First-principles data

1. beta-NaFeO2-type MgN2Si, (010) surface, 13.0 Å thin film: LDA ionization potential 5.60 eV
2. trigonal BaBiCd2Sb (P3m1), (11-20) surface, 9.9 Å thin film: revPBE ionization potential 3.39 eV
3. orthorhombic ordered Ga0.4Al0.6As (Imm2), (100) surface, 8.1 Å thin film: PBE ionization potential 5.20 eV
4. zincblende Si0.5Ge0.5, (110) surface, H-capped slab of thickness 3.9 Å: HSE06@PBE ionization potential 5.42 eV
5. γ-CuI, (110) surface, 6.3 Å thin film: PBEsol ionization potential 4.87 eV [lab value: CuI (F-43m): ionisation energy 6 eV (photoemission threshold)]
6. Sb2SeTe2 (R3m), sheet, 1 layer: HSE06 (remark: doubtful) ionization potential 5.18 eV
7. NaBiS2 (Fdd2), (010) surface, 8.8 Å film: LDA ionization potential 5.00 eV
8. wurtzite CdTe, (11-20) surface, 9.4 Å thin film: PBE+D3(BJ) ionization potential 5.42 eV [lab value: CdTe (F-43m): ionisation energy 5.7 eV]
9. epsilon-GaSe, nanosheet, 3-layer: HSE06@PBE ionization potential 5.65 eV [lab value: GaSe (P-6m2): ionisation energy 5.4 eV (ultraviolet photoemission in ultrahigh vacuum)]
10. Ga2PAs (P3m1), (11-20) surface, 7.8 Å film: HSE06@PBE ionization potential 5.70 eV
11. AgCl, slab model of the (001) surface, around 11 Å in thickness: LDA ionization potential 5.72 eV
12. trigonal ordered Mg0.25Zn0.75O (P3m1), (11-20) surface, 6.5 Å thin film: PBE+D3(BJ) ionization potential 5.83 eV